Within HSE06+D3, chalcopyrite CuAlS₂ is found to have a formation energy of -0.97 eV/atom.
Within PBE+U, BiMnO3 in C2/c (remark: the highest polar mode's) is found to have a TO phonon at Γ of 555 cm⁻¹.
When PbMoO4 (I41/a) is measured, the bulk modulus is 72 GPa. wulfenite (PbMoO₄) was studied in PBE0, where its bulk modulus equals 71 GPa.
In experiments on Tl6SI4 (P4/mnc), the formation enthalpy is -595 kJ/mol (at 298 K, by electromotive force measurements). Within PBE, Tl₆SI₄ in #128 is found to have a formation energy of -0.60 eV/atom.
Measurements on BaClF (P4/nmm) find a C33 of 65.6 GPa (sound velocities), a C44 of 20.4 GPa (sound velocities) and a C66 of 23.8 GPa (sound velocities). matlockite-type BaClF in P4/nmm was studied in r2SCANh, where its elastic constant C33 equals 65.6 GPa, its elastic constant C44 equals 21.3 GPa and its elastic constant C66 equals 24.7 GPa.
When RhSb3 (Im-3) is measured, a = 9.232 Å (skutterudite, 298 K). Within HSEsol, skutterudite RhSb₃ is found to have a lattice constant a of 9.179 Å.
delta-MoN in #186 was studied in MS2, where its elastic constant C33 equals 781 GPa, its elastic constant C44 equals 275 GPa and its elastic constant C66 equals 183 GPa.
Within HSE06, BaNiF₄ in #36 is found to have a formation energy of -3.27 eV/atom.
As measured, TaV2 (Fd-3m) has a bulk modulus of 194 GPa (C15, 298 K). C15 TaV2 in Fd-3m was studied in AM05, where its bulk modulus equals 211 GPa.
Within HSE06, K₃GdF₆ in #14 is found to have a spin moment of Gd of 6.84 μB.
In the lab, CaMgSi (Pnma) shows a volume of 22.93 Å³/atom (296 K, diffraction). CaMgSi in #62 was studied in LDA, where its volume equals 21.5 Å³/atom.
Measurements on Mn2SiO4 (Pnma) find a longitudinal speed of sound of 6.988 km/s (olivine, single crystal, 298 K, Hill average of single-crystal constants, resonance), a transverse speed of sound of 3.634 km/s (300 K, isotropic average, from elastic constants) and a Debye temperature of 533 K (single crystal, from elastic constants, mean sound speed from measured single-crystal elastic constants). Mn2SiO4 in Pnma was studied in r2SCAN+D4, where its longitudinal speed of sound equals 6.93 km/s, its transverse speed of sound equals 3.51 km/s and its Debye temperature equals 517 K.
As measured, WSi2 (I4/mmm) has a C33 of 552.3 GPa, a C44 of 211.6 GPa and a C66 of 217.5 GPa. C11b WSi₂ was studied in SCAN, where its elastic constant C33 equals 578 GPa, its elastic constant C44 equals 204 GPa and its elastic constant C66 equals 202 GPa.
CsCl-type IrAl was studied in r2SCAN+rVV10, where its volume equals 13.3 Å³/atom.
rutile CrO2 in P42/mnm was studied in r2SCANh, where its Debye temperature equals 804 K.
Measurements on LuN (Fm-3m) find a = 4.765 Å (rocksalt). Within RPBE, LuN in #225 is found to have a lattice constant a of 4.802 Å.